Calculated properties

monoclinic cadmium metastannate (CdSnO3) in C2/m | LDA | cell volume per atom: 13.4 Å^3/atom
rock-salt niobium carbide | r²SCAN | cell volume per atom: 11.2 Å^3/atom; vs expt.: volume = 11.16 Å³/atom (diffraction)